DFT results

DFT (PBEsol) run on potassium tetrabromoplatinate(II) in P4/mmm, no. 123, under biaxial strain of -2% in the (001) plane finished: volume per atom = 32 Å³/atom
DFT (PBEsol) run on NaSbSe2 in R-3m, no. 166 finished: volume per atom = 25 Å³/atom
DFT (PBEsol) run on AlBN2 in P-4m2, no. 115 finished: cell parameter a = 2.795 Å, cell parameter along the c axis = 4.125 Å, mass density = 3.391 g/cc, avg. NN distance rNN = 1.692 Å
PW91 run on LaGa2 in P6/mmm, no. 191 finished: DOS near EF (about ±0.2 eV) = 0.539 states/eV per atom, average electron speed at the Fermi level = 4.670 10⁵ m/s
DFT (PBE) run on HfTa2C3 in P-3m1, no. 164 finished: volume per atom = 11 Å³/atom
DFT (PBEsol) run on 2H-silicon carbide in P6_3mc, no. 186, at 6 GPa finished: computed lowest direct bandgap = 3.888 eV [measured: SiC (cubic, F-43m) at ambient pressure: smallest direct gap = 6.0 eV (300 K)]
DFT (PBE) run on ScAlN2 in P3m1, no. 156 finished: compression modulus = 156 GPa
PET-OMAD-S (machine-learned potential) run on delafossite CuAlO2 in R-3m finished: Debye temperature from elastic wave velocities = 599.0 K
DFT (PBEsol) run on cubic barium fluoride in Fm-3m, no. 225 finished: C44 = 26.17 GPa, Hill-averaged Poisson ratio = 0.318, aggregate compressional wave velocity VP = 4.384 km/s, speed of sound (shear waves, polycrystal) = 2.265 km/s, Debye temperature from elastic wave velocities = 281.9 K [measured: C44 = 26.44 GPa (cubic, single crystal, 195 K), Poisson's ratio = 0.31 (cubic, 293 K, polycrystal average from single-crystal data), longitudinal speed of sound = 4.35 km/s (fluorite, polycrystal), transverse speed of sound = 2.284 km/s (fluorite, 298 K, Hill average, pulse superposition), Debye temperature = 283 K (cubic)]
DFT (PBEsol) run on full-Heusler YPd2Pb finished: DOS near EF (about ±0.2 eV) = 0.507 states/eV per atom, average electron speed at the Fermi level = 5.582 10⁵ m/s, VRH shear modulus G = 25.94 GPa, Young's modulus (Voigt–Reuss–Hill average) = 72.19 GPa, C11 = 131.1 GPa, C12 = 101.1 GPa
PW91 run on zinc telluride in F-43m, no. 216 finished: computed bandgap = 1.3 eV [measured: band gap = 2.26 eV (298 K)]
PBE+D3 run on periclase (magnesium oxide), under biaxial strain of +2% in the (110) plane (remark: doubtful) finished: E_strained − E_unstrained = 8.450 meV atom⁻¹, average of the two in-plane principal stresses (tension taken as positive) = 7.014 GPa
PET-OMAD-S (machine-learned potential) run on B3 aluminum phosphide finished: volume per atom = 20 Å³/atom
r2SCAN meta-GGA run on C15 ZrMo2 in Fd-3m, +2.4% biaxial strain in the (001) plane finished: room-temperature resistivity = 14 uOhm cm
DFT (PBE) run on Na2Te in Fm-3m, at 6 GPa finished: volume per atom = 27 Å³/atom [measured: Na2Te (Fm-3m) at ambient pressure: volume = 32.42 Å³/atom (diffraction)]
DFT (PBEsol) run on Hf2TiC3 in P-3m1, no. 164 finished: C33 = 473.6 GPa, C44 = 193.7 GPa, Drude plasma energy ħω_p averaged over directions = 3.578 eV, ħω_p,ab = 3.530 eV, intraband plasma energy for polarisation parallel to the c axis = 3.672 eV, direction-averaged ρλ = 25.14 10⁻¹⁶ Ω m²